DFT results

Calculations on fcc titanium (+1.5% (110) biaxial strain) with GFN1-xTB (tight binding) yield a volume per atom of 18.6 A^3/atom. Experiment gives unstrained Ti (P63/mmc) a volume of 17.66 Å³/atom (diffraction).

Calculations on CrWSi4 (Cmmm) (+1.6% (001) biaxial strain, out-of-plane dimension fixed) with PET-OMAD-S (machine-learned potential) yield a strain energy per atom of 10.75 meV atom⁻¹ and a ⟨σ_∥⟩ (tension positive) of 8.149 GPa.

With r2SCAN meta-GGA, we obtain for LiNaO2 (P63/mmc) a calculated band gap E_g of 2.83 eV.

With DFT (PBEsol), we obtain for an atomically thin sheet of AsSbSe2Te an avg. NN distance r_NN of 2.721 Å, a distance between the outermost atomic planes of 6.960 Å, a length of lattice vector a of 3.953 Å, a b of 6.882 Å and a mean distance between the arsenic site and the 6 closest atoms of 2.809 Å.

With PBEsol+SOC, we obtain for an atomically thin sheet of TiHfS2Se2 (uniaxial Δa/a_0 = +2.4%, with a the shortest lattice vector) (remark: doubtful: the gap is so narrow that the bands may be crossed or inverted) a calculated band gap E_g of 0.03 eV.

With PBEsol+SOC, we obtain for an atomically thin sheet of CdCuAsBr an electronic density of states near the Fermi level (within about 0.2 eV) of 0.244 states/eV per atom.

Calculations on palladium (Pd) with GFN1-xTB (tight binding) yield a Hill-averaged shear modulus G_H of 12.95 GPa, a Young's modulus (Voigt–Reuss–Hill average) of 37.76 GPa, a second-order elastic constant C11 of 154.9 GPa, a second-order elastic constant C12 of 147.1 GPa, a second-order elastic constant C44 of 27.09 GPa and a Hill-averaged Poisson ratio of 0.458. In experiments on it, the shear modulus is 48 GPa (polycrystal, 298 K), the Young's modulus is 121 GPa (fcc, 293 K, dynamic), the C11 is 227.1 GPa (single crystal, 300 K), the C12 is 176.1 GPa (fcc), the C44 is 71.7 GPa (single crystal, 300 K, adiabatic) and the Poisson's ratio is 0.394 (fcc).

With DFT (PBE), we obtain for Co3HoBC3 (P63/m) an E_form of 0.18 eV atom⁻¹.

Calculations on SnMoS4 (P-6m2) with optB88-vdW (remark: without LO-TO splitting) yield a highest optical phonon frequency at Γ of 409 cm-1.

With HSE06@PBE, we obtain for silicon(IV) oxide (SiO2) (Pna21) (-1.5% (001) biaxial strain) a calculated band gap E_g of 7.50 eV. Experiment gives unstrained SiO2 (amorphous, fused silica) a band gap of 9.0 eV (298 K).

With DFT (PBEsol), we obtain for AuInO (Cmme) (-3% (100) biaxial strain) a length of lattice vector a of 6.474 Å, a b of 8.222 Å, a lattice parameter c of 4.365 Å, a density of 9.371 g/cm³, an avg. NN distance r_NN of 2.101 Å and a minimum first-shell coordination distance d_min of Au of 2.011 Å.

With DFT (PBE), we obtain for Zn7MgO8 (Pm) a hole conductivity effective mass (directional harmonic mean) of 0.554 m₀.

Calculations on Hg2TiSe4 (I-4) with RPBE yield an E_form of -0.58 eV atom⁻¹.

Calculations on indium monoantimonide (InSb) (Pmmn) with DFT-LDA (remark: doubtful) yield an electronic density of states near the Fermi level (within about 0.2 eV) of 0.369 states/eV per atom, an average Fermi velocity of 12.27 10⁵ m/s and an E − E_ZB of 94.24 meV atom⁻¹.

Calculations on an atomically thin sheet of gallium monosulfide (GaS) (in-plane uniaxial ε = +1.5%, ⊥ shortest lattice translation, other dimensions kept constant) with HSE06@PBE yield a VBM depth below vacuum of 6.75 eV.

Calculations on Ti2SiGe (Pmmm) (at 15 GPa) with DFT (PBE) yield a volume per atom of 13.9 A^3/atom.

Calculations on Ga3InSb4 (P-43m) (-1.5% (111) biaxial strain) with DFT (PBE) yield a length of lattice vector a of 6.268 Å, a density of 5.472 g/cm³, an avg. NN distance r_NN of 2.695 Å, a minimum first-shell coordination distance d_min of In of 2.796 Å, a distance from In to its farthest first-shell neighbor of 2.811 Å and a lattice strain perpendicular to the (111) planes of 0.808 %.

Calculations on Ga7InSe4S4 (Cm) (+1% uniaxial strain parallel to [010]) with PET-OMAD-S+D3(BJ) (machine-learned potential) yield a strain energy per atom of 0.602 meV atom⁻¹ and a stress along the uniaxial loading direction (positive for tension) of 0.856 GPa.

Calculations on AlGaSc2O6 (P-6m2) with DFT (PBEsol) yield a Debye temperature derived from elastic moduli of 700.1 K.

With DFT-LDA, we obtain for Co7V4Ge6 (Im-3m) a volume per atom of 11.9 A^3/atom.

With WC, we obtain for Cu6Sn5 (C2/c) (+3% biaxial strain in the (001) plane) an electronic density of states near the Fermi level (within about 0.4 eV) of 0.346 states/eV per atom.

Calculations on Ti3Ta2Co4Cu (P4mm) with RPBE (remark: doubtful: it includes the strain energy of another functional's geometry) yield an E_form of -0.17 eV atom⁻¹.

With MACE-MPA-0 (machine-learned potential), we obtain for BaPd2PAs (P4/mmm) (+1% biaxial strain in the (001) plane) a strain energy per atom of 1.032 meV atom⁻¹ and a ⟨σ_∥⟩ (tension positive) of 0.741 GPa.

With PBEsol+SOC, we obtain for antifluorite dipotassium selenide (Fm-3m) (+1.5% (001) biaxial strain) a calculated band gap E_g of 1.96 eV.